Calculated properties

We ran r²SCAN+D3(BJ) on Sr₃Ga₃Ge₂TaO₁₄ in P321 and found that its E_f is -2.63 eV per atom.
When MoAu₂ in P6/mmm is calculated with DFT-PBEsol, the E_f is 0.29 eV per atom.
We ran DFT-r2SCAN on RuIr in P3̄m1 (-2% biaxial strain in the (0001) plane) and found that its unit cell dimension a is 2.669 Å, its unit cell dimension c is 8.798 Å, its crystallographic density D_x is 17.95 g cm⁻³, its average nearest-neighbor distance is 2.638 Å, its smallest first-neighbour distance of iridium is 2.669 Å and its longest Ir bond length in the first coordination shell is 2.774 Å.
We ran MGGAC on SnGeSi₇C₃ in Cm (-4.5% biaxial strain in the (001) plane, other dimensions held) and found that its near-Fermi-level density of states (DOS, window half-width ≈ 0.4 eV) is 0.139 states/eV per atom.
When PbFCl-type lanthanum sulfofluoride (+1% biaxial strain in the (001) plane) is calculated with DFT-PBEsol, the volume is 18.6 Å3/atom. In experiments on unstrained LaSF (P4/nmm), the volume is 19.09 Å³/atom (diffraction).
When Cr5B3 in I4/mcm (+0.75% biaxial strain in the (001) plane) is calculated with DFT-r2SCAN, the near-Fermi-level density of states (DOS, window half-width ≈ 0.4 eV) is 0.755 states/eV per atom, the ΔE vs. the undeformed cell is 2.011 meV/atom and the avg. in-plane stress (+ = tension) is 4.712 GPa.
When Tl₅AuO₂Se in P4/mmm is calculated with SCAN+rVV10, the volume is 28.2 Å3/atom.
When InGaPSb in P222₁ (+1% biaxial strain in the (001) plane) is calculated with DFT-r2SCAN, the ΔE vs. the undeformed cell is 1.467 meV/atom and the avg. in-plane stress (+ = tension) is 0.868 GPa.
When CdZnSSe in P2/m is calculated with DFT-PBEsol, the computed band gap is 0.00 eV. When Cd0.5Zn0.5S0.5Se0.5 (wurtzite, P63mc) is measured, the band gap is 2.45 eV (film, 300 K, optical transmission).
When MnSnS4 in P2/m (spins ferromagnetic) is calculated with BEEF-vdW (remark: doubtful: it includes the strain energy of another functional's geometry), the E_f is -0.48 eV per atom.
We ran GFN1-xTB (tight binding) on Ti₃HfCN₃ in P4/mmm (+4.5% uniaxial strain along [110]) and found that its volume is 9.9 Å3/atom.
We ran DFT-PBEsol on FeCo₂Ni₉ in P4/mmm (at 8 GPa) and found that its unit cell dimension a is 3.431 Å, its unit cell dimension c is 10.30 Å, its crystallographic density D_x is 9.610 g cm⁻³, its average nearest-neighbor distance is 2.422 Å, its smallest first-neighbour distance of cobalt is 2.417 Å and its longest Co bond length in the first coordination shell is 2.430 Å.